formula  space group  case  method  remark  result  experimental value
wolframite-type NiWO₄  -  -  SevenNet-l3i5 (machine-learned potential)  -  volume 11.2 A^3/atom  volume 10.65 Å³/atom (diffraction)
Mo2WSe3Te3  Cm  -  r2SCAN+D3(BJ)  -  density 8.049 g cm⁻³; ⟨d_NN⟩ 2.593 Å; length of lattice vector a 5.925 Å; unit cell dimension b 10.26 Å; cell parameter along the c axis 7.038 Å; lattice parameter β (conventional cell) 106.3 degrees  -
ordered SnS₀.₅Se₁.₅  P2/m  phosphorus substitutional on sulfur, 1 out of 4  PBE+D3(BJ)  doubtful  total spin moment m_s of the cell 0.098 Bohr magnetons; maximum site-projected spin moment 0.030 Bohr magnetons  -
Cd5S2Se2Te  Imm2  -  Stillinger-Weber (force field)  without LO-TO splitting  highest phonon wavenumber at q = 0 (without LO–TO splitting) 361 cm-1  -
TiSnSe4  C2/m  -  PBE+D3(BJ)  -  length of lattice vector a 13.32 Å; unit cell dimension b 3.635 Å; cell parameter along the c axis 6.601 Å; density 5.761 g cm⁻³; ⟨d_NN⟩ 2.597 Å; lattice parameter β (conventional cell) 119.5 degrees  -
ScZnAlO₄  R3m  copper substitutional on zinc, biaxially strained by -3% in the ordered crystal's own (0001) plane, 1 out of 4  PET-OMat-S (machine-learned potential)  -  energy of substitution 2.42 eV  -
ZrO₂  C2/m  -  MACE-MPA-0 (machine-learned potential)  -  formation energy per atom -3.48 eV/atom  ZrO2 (phase not stated): formation enthalpy -1086 kJ/mol, or -3.751 eV/atom (298 K, nonstoichiometric compound)
BaMgSe₂  R3̄m  bismuth substitutional on selenium, 1 out of 14  AM05  -  calculated largest E_g near the Fermi energy 0.846 eV; calculated HOMO-LUMO energy gap ΔE_HL 0.000 eV  -
MgAl₂O₄  Imma  neutral magnesium vacancy, 28-site supercell  PBE  -  maximum site-projected spin moment 0.366 Bohr magnetons  -
LiAlH₄  Cmm2  neutral aluminum vacancy, 48-atom supercell at +0.75% (110) epitaxial strain  PBEsol  -  total spin moment m_s of the cell 3 Bohr magnetons; maximum site-projected spin moment 0.159 Bohr magnetons  -
corundum (Al₂O₃)  -  hydrogen substitutional on oxygen, 1 out of 24  PBE  -  energy of substitution 7.98 eV  -
Ga5AlN6  Cm  neutral N vacancy (site 1 of 6), 36-atom cell  LDA  doubtful  total spin moment m_s of the cell 0.464 Bohr magnetons; maximum site-projected spin moment 0.137 Bohr magnetons  -
Ga3Al2As5  R3m  (11-20) surface, 6.0 Å film  PBEsol  -  ⟨d_NN⟩ 2.443 Å; film thickness (nucleus to nucleus) 4.488 Å; min. internuclear distance 2.427 Å  -
Ga4PAs3  Pmm2  neutral As vacancy (site 2 of 2), 32-atom cell, from the pure elements  PBE  doubtful: it includes the strain energy of another functional's geometry  defect formation enthalpy ΔH_f 2.94 eV  -
LaSc₂RuO₆  R3  tin substitutional on ruthenium, 1 out of 4  SevenNet-0 (machine-learned potential)  -  energy of substitution -2.11 eV  -
Zr₂NbMoC₄  C2/m  -  MACE-MPA-0 (machine-learned potential)  without LO-TO splitting  highest phonon wavenumber at q = 0 (without LO–TO splitting) 659 cm-1  -
ScCuS₂ (112̄0) surface  P3m1  3.7 Å thin film  PBEsol  -  electron affinity (EA) 3.76 eV  -
SnSi3  R3m  (11-20) surface, 8.1 Å film, hydrogen-capped  PBE  -  calculated lowest direct bandgap 1.184 eV  -
Hf3CN2  Fmmm  -  PBEsol  -  electronic density of states near the Fermi level (within about 0.4 eV) 0.225 states/eV per atom  -
ordered Ga₀.₅Al₁.₅O₃ (112̄0) surface  R3̄  4.9 Å thin film  HSE06  -  calculated lowest direct bandgap 5.211 eV  Ga0.5Al1.5O3 (alloy, R-3c): band gap 7.88 eV (film, XPS energy-loss onset)
CaNiPI  R3m  sheet, 3-layer slab  PBE+D3(BJ)  -  total magnetic moment per atom 0.12 μ_B/atom  -
CsCdBr3  P63/mmc  (10-10) surface, 19.8 Å film  PBE  -  E_surf 0.08 J/m2  -
B2 CoTi  Pm3̄m  -  EAM (force field)  -  volume 14.2 A^3/atom  -
RbKCl2  R-3m  (11-20) surface, 11.3 Å film  PBE  -  electron affinity (EA) 1.42 eV  -
ordered In₀.₅Ga₀.₅Se  P6₃mc  sheet, 3-layer slab  PBE+D3  doubtful  electron affinity (EA) 4.38 eV  -
Bi3SbS2Te4  Cm  (010) surface, 6.3 Å film  PBE+D4  -  electron affinity (EA) 4.26 eV  -
NiTeSe  P3m1  -  PBEsol  -  electronic density of states near the Fermi level (within about 0.2 eV) 0.487 states/eV per atom; avg. Fermi velocity v_F 5.563 10⁵ m/s  -
MgRh  -  (110) film, about 11 Å thick, with Au for the outermost Rh  PBE+SOC  -  electronic density of states near the Fermi level (within about 0.2 eV) 0.421 states/eV per atom  -
alpha-AgGaO₂ (112̄0) surface  -  6.0 Å thin film  HSE06@PBE  -  calculated lowest direct bandgap 2.084 eV  bulk AgGaO2 (Pna21): band gap 2.19 eV (powder)
NbW (100) surface  Cmmm  8.0 Å thin film  PBE  -  electronic density of states near the Fermi level (within about 0.2 eV) 0.984 states/eV per atom  -
In2Ga3As5  C2  (100) surface, 18.5 Å film  PET-OMat-S (machine-learned potential)  -  E_surf 0.69 J/m2  -
InGaSSe  P3m1  sheet, 2 layers  optB88-vdW  -  calculated lowest direct bandgap 1.217 eV  -